Computed values

- SrMg4 [I4/m]: SevenNet-l3i5 (machine-learned potential) volume 28.3 Å³/atom; vs expt.: SrMg4 (P63/mmc): volume 30.15 Å³/atom (diffraction)
- magnetite (Fe₃O₄), 5 GPa: r2SCAN+rVV10 volume 10.5 Å³/atom; vs expt.: Fe3O4 (Fd-3m) at ambient pressure: volume 10.53 Å³/atom (10 K, diffraction)
- Na₆OTe₂ [Fm-3m]: N12 volume 24.7 Å³/atom
- Mo3N [R-3c]: HSE06 volume 12.9 Å³/atom
- RbZnLuBr6 [P312]: PBEsol volume 34.9 Å³/atom
- TiMo₅Ge₂ [P-4m2]: LDA volume 14.4 Å³/atom
- BeZnGe₂N₄ [I-4], 1.5 GPa: r2SCAN+D3(BJ)+SOC volume 10.1 Å³/atom
- FrTl₂NbSe₂S₂ [Fmm2]: PBEsol volume 31.6 Å³/atom
- Li₂BaSiO₄ [I-42m]: PBEsol volume 12.2 Å³/atom; vs expt.: Li2BaSiO4 (P63cm): volume 12.55 Å³/atom (298 K, diffraction)
- RbKNaP [F-43m]: SCAN+rVV10 volume 27.5 Å³/atom
- rock-salt GaP [Fm-3m]: r2SCAN volume 16.7 Å³/atom; vs expt.: GaP (F-43m): volume 20.24 Å³/atom (diffraction)
- ZrZn₂ [P-62m]: HSE06 volume 17.1 Å³/atom; vs expt.: ZrZn2 (Fd-3m): volume 16.86 Å³/atom (diffraction)